DFT results

When the (11-20) face of Li$_{4}$MgHg$_{2}$Ge [R3m, No. 160] (t$_{film}$ = 4.6 Å) is calculated with r2SCAN+SOC, the average DOS within approximately ±0.2 eV of the Fermi level is 0.335 states/eV per atom.

We ran DFT (LDA) on Al$_{5}$P$_{4}$As [R3m, No. 160] and found that its computed band gap is 1.16 eV.

We ran GFN1-xTB (tight binding) on In$_{2}$AlGaP$_{4}$ [Pm, No. 6] and found that its mean atomic volume is 23.8 Å³/atom.

In experiments on K3Sb (P63/mmc), the volume is 42.02 Å³/atom (diffraction). We ran MS2 on hexagonal potassium antimonide and found that its mean atomic volume is 43.1 Å³/atom.

When the (100) face of Mn$_{2}$AlAs [P2$_{1}$, No. 4] (t$_{film}$ = 14.1 Å) is calculated with DFT-PBE, the computed band gap is 0.00 eV.

We ran revPBE on the (110) face of B2 ruthenium aluminide (t$_{film}$ = 10.6 Å) and found that its E$_{vac}$ − E$_{F}$ is 4.70 eV.

We ran HSE06@PBE on neutral interstitial Si in GeSi$_{2}$N$_{4}$ [P2$_{1}$/m, No. 11] (28-atom supercell) and found that its computed E$_{gap}$ (HOMO-LUMO) is 1.984 eV.

We ran PBE+D3(BJ) on a freestanding sheet of BiSbSe$_{2}$Te [R-3m, No. 166] (3-layer) and found that its cleaving energy is 0.43 J/m².

In experiments on undoped TiO2 (anatase, I41/amd), the band gap is 3.2 eV (bulk value). When a neutral O interstitial in anatase TiO2 [I41/amd] (30-atom cell) is calculated with HSEsol, the computed largest spacing between adjacent energy levels near the Fermi level is 3.864 eV and the computed E$_{gap}$ (HOMO-LUMO) is 3.864 eV.

As measured, MnAlGe (P4/nmm) has an ordered moment of 1.7 μB (Cu2Sb type, for Mn, M(I) site). We ran DFT-PBE on C38-type manganese aluminum germanide and found that its average DOS within approximately ±0.4 eV of the Fermi level is 0.490 states/eV per atom, its spin polarization P close to the Fermi level is -32.43 % and its maximum atom-resolved spin moment is 1.794 Bohr magnetons.

We ran DFT-PBE on the (100) surface of MoFeAl [I4mm] (5.7 Å film) (remark: doubtful: it includes the strain energy of another functional's geometry) and found that its surface energy γ is 2.84 J/m².

We ran DFT-PBE on YCoC$_{2}$ [Amm2, No. 38] and found that its average DOS within approximately ±0.2 eV of the Fermi level is 0.405 states/eV per atom and its mean Fermi velocity ⟨v$_{F}$⟩ is 2.293 10⁵ m/s.

We ran DFT-HSE06 on a freestanding sheet of TiSnSeS$_{3}$ (remark: doubtful: the step to a band edge, which was taken from another method's bands, may not hold here) and found that its E$_{vac}$ − E$_{F}$ is 6.13 eV.

We ran DFT-PBEsol on the (010) face of HfTaNbC$_{3}$ [Imm2, No. 44] (t$_{film}$ = 6.7 Å) and found that its surface energy γ is 1.76 J/m².

We ran DFT-PBE on tungsten mononitride [P6$_{3}$mc, No. 186] and found that its average DOS within approximately ±0.4 eV of the Fermi level is 0.679 states/eV per atom.

We ran DFT (LDA) on BaCuP [P6$_{3}$/mmc, No. 194] and found that its mean atomic volume is 22.0 Å³/atom.

We ran DFT-PBEsol on the (11-20) face of GaBSb$_{2}$ [P3m1, No. 156] (t$_{film}$ = 7.9 Å) and found that its ionization potential (IP) is 4.60 eV.

We ran DFT-PBEsol on a neutral missing Sn atom in Rb$_{2}$Sn$_{2}$O$_{3}$ [R-3m, No. 166] (28-atom supercell) (remark: doubtful: the moment doesn't fit the electron count, so bands are partly filled on this k-mesh) and found that its net spin magnetization integrated over the cell is 0.999 Bohr magnetons and its maximum atom-resolved spin moment is 0.062 Bohr magnetons.

When the (10-10) face of Zr$_{2}$InC MAX phase [P6$_{3}$/mmc, No. 194] (t$_{film}$ = 14.4 Å) is calculated with DFT-PBEsol, the E$_{vac}$ − E$_{F}$ is 3.50 eV.

We ran DFT-PBEsol on the (100) surface of rutile-type PdF2 [P42/mnm] (12.0 Å film) and found that its average nearest-neighbor distance ⟨d$_{NN}$⟩ is 2.090 angstrom, its slab thickness between the outermost nuclei is 11.59 angstrom and its min. internuclear distance is 2.072 angstrom.

When a neutral Sc vacancy (site 1 of 2) in YSc2InN4 [I-4m2] (under -0.75% of biaxial strain in the (001) plane, 40-atom cell) is calculated with DFT (LDA) (remark: doubtful: the moment doesn't fit the electron count, so bands are partly filled on this k-mesh), the net spin magnetization integrated over the cell is 1.315 Bohr magnetons and the maximum atom-resolved spin moment is 0.299 Bohr magnetons.

When InGa$_{2}$Al$_{3}$P$_{6}$ [Cm, No. 8] is calculated with PET-MAD-S 1.6 (machine-learned potential), the formation energy is -0.59 eV atom⁻¹.

When the (100) face of Hg$_{2}$MgS$_{2}$Se [I-4m2, No. 119] (t$_{film}$ = 8.4 Å) is calculated with HSE03, the computed band gap is 1.72 eV.

We ran DFT-PBE on RuNi [C2/m] and found that its average DOS within approximately ±0.2 eV of the Fermi level is 1.132 states/eV per atom and its mean Fermi velocity ⟨v$_{F}$⟩ is 3.366 10⁵ m/s.

We ran DFT-PBEsol on the (10-10) face of palladium silicide [P-62m, No. 189] (t$_{film}$ = 16.7 Å) and found that its average DOS within approximately ±0.2 eV of the Fermi level is 0.213 states/eV per atom.

We ran PET-OMat-S (machine-learned potential) on a neutral missing S atom (site 1 of 4) in CdZn$_{4}$S$_{4}$Se [Cm, No. 8] (30-site supercell, all Δμ = 0 relative to the elemental phases) and found that its energy of formation is 3.60 eV.

When TiNb [Pm-3m, No. 221] is calculated with DFT-PBE, the average DOS within approximately ±0.4 eV of the Fermi level is 1.825 states/eV per atom and the mixing enthalpy (reference states: Nb and Ti, both in space group Im-3m) is 26.05 meV per atom.

We ran DFT-PBE on TiMoN$_{2}$ [P-3m1, No. 164] (remark: doubtful: it includes the strain energy of another functional's geometry) and found that its formation energy is -1.17 eV atom⁻¹.

We ran PBE+D3(BJ) on Sb replacing S (site 1 of 3) in Ta$_{2}$PdS$_{6}$ [C2/m, No. 12] (1 in every 18 substituted) and found that its average DOS within approximately ±0.4 eV of the Fermi level is 0.262 states/eV per atom.

When Ga$_{3}$AlN$_{2}$P$_{2}$ [Cm, No. 8] is calculated with DFT-r2SCAN, the formation energy is -0.49 eV atom⁻¹.

We ran AM05 on F replacing O (next to 2 Hf) in Ba$_{2}$HfZrO$_{6}$ [P4/mmm, No. 123] (1 in every 18 substituted) (remark: doubtful: it includes the strain energy of another functional's geometry) and found that its energy of substitution is 0.87 eV.

When a neutral missing O atom (next to 2 Cd, 1 Mg and 1 Zn) in MgCdZnO$_{3}$ [Cm, No. 8] (36-site supercell, all Δμ = 0 relative to the elemental phases) is calculated with MACE-MPA-0+D3(BJ) (machine-learned potential), the energy of formation is 3.63 eV.